Simulation summary

Compound & Symmetry & System & Theory & Volume per atom [Å3/atom] & experimental value \\
\hline
Tl2CdF4 & I4/mmm & - & r²SCAN+rVV10 & 17.9 & - \\
LaCl$_{3}$ & P6$_{3}$/mmc, #194 & - & DFT-r2SCAN & 24.6 & - \\
CaMn$_{3}$TiO$_{8}$ & Cm, #8 & - & DFT-r2SCAN & 11.2 & - \\
Zr$_{2}$CuAl$_{5}$ & I4/mmm, #139 & - & DFT-PBE & 16.8 & - \\
Gd$_{2}$LuAlS$_{6}$ & P2$_{1}$/c, #14 & - & DFT-r2SCAN & 21.2 & - \\
CrSe & P4/nmm, #129 & - & DFT-PBEsol & 18.5 & CrSe (P63/mmc): volume = 17.97 Å³/atom (diffraction) \\
CaYTi2O6 & P21 & - & r²SCAN+U & 11.4 & - \\
Ba2CuO2Cl & R-3m & - & r²SCAN+rVV10 & 24.6 & volume = 24.99 Å³/atom (diffraction) \\
NaFe$_{11}$O$_{16}$ & P1, #1 & - & r²SCAN+U & 10.8 & - \\
Sr2MnFeO5 & P4/mmm & - & DFT-r2SCAN & 12.6 & - \\
UHfTa2C4 & P63/mmc & - & DFT-r2SCAN & 12.6 & - \\
Cs$_{2}$PdSe$_{4}$ & I$\bar{4}$2d, #122 & - & r²SCAN+rVV10 & 33.2 & - \\
Hg$_{5}$In$_{2}$Te$_{8}$ & I$\bar{4}$m2, #119 & - & r²SCAN+rVV10 & 34.7 & - \\
Cu$_{4}$Au$_{2}$O$_{7}$ & C2, #5 & - & DFT-r2SCAN & 12.3 & - \\
Cs$_{2}$KYCl$_{6}$ & Fm$\bar{3}$m, #225 & - & r²SCAN0 & 34.9 & - \\
BaLaFeO4 & I4mm & - & r²SCAN+U & 14.5 & - \\
LiCuMgS2 & P3m1 & - & DFT-PBEsol & 15.2 & - \\
BaCo$_{2}$O$_{4}$ & Ama2, #40 & - & r²SCAN+U & 15.4 & - \\
H$_{3}$B$_{7}$O$_{6}$S$_{3}$ & R3, #146 & - & DFT-PBE & 31.6 & - \\
vacancy-ordered double perovskite Rb$_{2}$PtI$_{6}$ & - & - & DFT-PBE & 42.8 & volume = 39.20 Å³/atom (diffraction) \\
LuPaF$_{8}$ & P$\bar{4}$2m, #111 & - & r²SCAN+U & 12.7 & - \\
LaCo3Cu2As3 & Cmcm & no spin & DFT-r2SCAN & 15.1 & - \\
Sr2ZrCl8 & P-1 & - & DFT-r2SCAN & 29.4 & - \\
ZnWO$_{4}$ & F$\bar{4}$3m, #216 & - & DFT-r2SCAN & 25.7 & ZnWO4 (P2/c): volume = 11.07 Å³/atom (293 K, diffraction) \\
Sr$_{3}$CoO$_{5}$ & P6$_{3}$, #173 & - & r²SCAN+U & 15.6 & - \\
CeAg3Al6 & P6/mmm, no. 191 & - & DFT-r2SCAN & 18.7 & - \\
LiV4OF7 & P4mm & - & r²SCAN+U & 11.5 & - \\
CaP$_{2}$N$_{4}$ & I$\bar{4}$, #82 & - & DFT-r2SCAN & 12.0 & - \\
CdAu(CN)$_{3}$ & P2$_{1}$/m, #11 & - & DFT-r2SCAN & 17.9 & - \\
WRhB$_{3}$ & P6$_{3}$mc, #186 & - & DFT-r2SCAN & 9.9 & - \\
Rb2BaHfSi2O8 & P-3m1 & - & DFT-HSE06 & 14.9 & - \\
LiCr$_{2}$As$_{2}$ & P$\bar{4}$m2, #115 & - & DFT-r2SCAN & 19.8 & - \\